r²SCAN+rVV10 predicts that Lu at the Sb position (site 1 of 2) in trigonal GST-147 (1 out of 12) has an a-axis lattice constant of 4.274 Å, a cell length c of 24.07 Å, an average distance from the impurity site to the 6 nearest atoms of 3.037 Å and a relative change in volume per atom of 0.902 %.
DFT (r2SCAN) predicts that the O_N defect (next to 1 In, 3 Sc and 2 Y) in ordered YSc1.5In1.5N4 (space group Cmm2) (1 of 16 replaced) has an a-axis lattice constant of 6.640 Å, a cell length b of 9.236 Å, a cell length c of 6.637 Å, an average distance from the impurity site to the 6 nearest atoms of 2.381 Å and a relative change in volume per atom of 0.031 %.
DFT (r2SCAN) predicts that Pb substituting for Zn in chalcopyrite ZnGeP2 (space group I-42d) (1 in 8) has an a-axis lattice constant of 5.522 Å, a cell length c of 10.82 Å, an average distance from the impurity site to the 4 nearest atoms of 2.706 Å and a relative change in volume per atom of 3.569 %.
hybrid DFT (HSE06) predicts that ZrVO4F (space group C2/m) has an a-axis lattice constant of 8.995 Å, a cell length b of 6.763 Å and a cell length c of 6.491 Å.
r²SCAN+D3(BJ) predicts that InGa5Se2S4 (space group Cm) has an a-axis lattice constant of 16.01 Å, a cell length b of 3.688 Å and a cell length c of 11.59 Å.
DFT (r2SCAN) gives In6PAs3Sb2 (space group P-4m2) an a-axis lattice constant of 4.402 Å and a cell length c of 18.68 Å.
DFT (r2SCAN) gives BaAu2AgGa (space group I-4m2) an a-axis lattice constant of 4.509 Å, a cell length c of 11.75 Å, a volumetric mass density of 9.854 g/cm^3, an average nearest-neighbour interatomic distance of 2.879 Å and a shortest nearest-neighbor distance of 2.729 Å.
DFT (r2SCAN) gives ordered Hf0.5Ti0.5B2 (space group I-4m2) an a-axis lattice constant of 3.205 Å, a cell length c of 10.75 Å, a volumetric mass density of 8.114 g/cm^3, an average nearest-neighbour interatomic distance of 1.989 Å and a shortest nearest-neighbor distance of 1.719 Å.
DFT (r2SCAN) predicts that V3B2 (space group P4/mbm) has an a-axis lattice constant of 5.701 Å and a cell length c of 3.006 Å. As measured, it has a = 5.746, c = 3.032 Å.
DFT (r2SCAN) gives ordered InAs0.4Sb0.6 (space group Imm2) an a-axis lattice constant of 4.513 Å, a cell length b of 22.54 Å, a cell length c of 6.370 Å, a volumetric mass density of 5.581 g/cm^3, an average nearest-neighbour interatomic distance of 2.709 Å and a shortest nearest-neighbor distance of 2.649 Å.
r²SCAN+D3(BJ) predicts that Pb substituting for Sb in In3SbTe6 (space group P21/m) (1 in 4) has an a-axis lattice constant of 12.38 Å, a cell length b of 4.245 Å, a cell length c of 14.01 Å, an average distance from the impurity site to the 5 nearest atoms of 3.252 Å and a relative change in volume per atom of 0.229 %.
DFT (r2SCAN) gives the Se_Cl defect in Rb2AgCrCl6 (space group R-3) (1 of 18 replaced) (remark: doubtful) an a-axis lattice constant of 7.133 Å, a cell length c of 17.58 Å, an average distance from the impurity site to the 2 nearest atoms of 2.491 Å and a relative change in volume per atom of 1.150 %.
DFT (r2SCAN) predicts that the Ta_W defect (site 2 of 2) in ordered W0.75Mo0.25O3 (space group Pmm2) (1 of 6 replaced) has an a-axis lattice constant of 5.345 Å, a cell length b of 10.67 Å, a cell length c of 3.973 Å, an average distance from the impurity site to the 5 nearest atoms of 1.934 Å and a relative change in volume per atom of 0.940 %.
hybrid DFT (HSE06) predicts that celestine (SrSO4) (space group Pnma) has an a-axis lattice constant of 8.377 Å, a cell length b of 5.413 Å, a cell length c of 6.905 Å, a volumetric mass density of 3.897 g/cm^3, an average nearest-neighbour interatomic distance of 1.646 Å and a shortest nearest-neighbor distance of 1.457 Å. When it is measured, a = 8.377, b = 5.35, c = 6.873 Å (diffraction, on the paper's own axes) and the density is 3.955 g/cm³ (celestine, single crystal, 293 K).
DFT (r2SCAN) predicts that O substituting for N in SrIrBN (space group P4/nmm) (1 in 8) has an a-axis lattice constant of 3.783 Å, a cell length c of 7.991 Å, a mean nearest-neighbor distance d_NN of the dopant site of 1.419 Å and a relative change in volume per atom of -0.287 %.
DFT (r2SCAN) gives Ir substituting for Pt in Pt2B (space group P63/mmc) (1 in 16) an a-axis lattice constant of 2.912 Å, a cell length c of 10.38 Å, an average distance from the impurity site to the 3 nearest atoms of 2.140 Å and a relative change in volume per atom of -0.658 %.
hybrid DFT (HSE06) gives the N_O defect (next to 3 Ge) in TiGeO4 (space group Pmmm) (12.5% N-doped) an a-axis lattice constant of 2.919 Å, a cell length b of 6.414 Å, a cell length c of 6.394 Å, an average distance from the impurity site to the 3 nearest atoms of 1.952 Å and a relative change in volume per atom of 1.653 %.
DFT (r2SCAN) predicts that La3PbC (space group R-3m) has an a-axis lattice constant of 7.411 Å and a cell length c of 9.075 Å.
r²SCAN+rVV10 gives the Co_Ta defect (site 2 of 2) in 6R-TaSe2 (1 of 8 replaced) an a-axis lattice constant of 3.442 Å, a cell length c of 38.06 Å, an average distance from the impurity site to the 6 nearest atoms of 2.496 Å and a relative change in volume per atom of -1.418 %.
r²SCAN+D3(BJ) gives ordered TiBr2.5I0.5 (space group Amm2) an a-axis lattice constant of 6.030 Å, a cell length b of 11.46 Å, a cell length c of 6.871 Å, a volumetric mass density of 4.352 g/cm^3, an average nearest-neighbour interatomic distance of 2.579 Å and an average distance from Ti to its 7 nearest neighbors of 2.618 Å.
DFT (r2SCAN) predicts that Ga7PAs6 (space group Cm) has an a-axis lattice constant of 17.36 Å, a cell length b of 3.988 Å and a cell length c of 9.758 Å.
DFT (PBEsol) gives the Ga_In defect (next to 3 As, 2 In and 1 Sb) in In3AsSb2 (space group P1) (1 of 18 replaced) an a-axis lattice constant of 4.309 Å, a cell length b of 4.319 Å, a cell length c of 8.503 Å, an average distance from the impurity site to the 6 nearest atoms of 2.839 Å and a relative change in volume per atom of -0.250 %.
hybrid DFT (HSE06) gives Ti substituting for La (site 1 of 2) in La2W2O9 (space group P-1) (1 in 4) an a-axis lattice constant of 6.996 Å, a cell length b of 7.357 Å, a cell length c of 7.293 Å, an average distance from the impurity site to the 9 nearest atoms of 2.496 Å and a relative change in volume per atom of -2.500 %.
r²SCAN+rVV10 predicts that SrGe2I6 (space group C2/m) has an a-axis lattice constant of 18.61 Å, a cell length b of 4.379 Å, a cell length c of 8.838 Å, a volumetric mass density of 4.677 g/cm^3, an average nearest-neighbour interatomic distance of 3.030 Å and an angle between the a and c axes of the conventional cell of 101.4 °.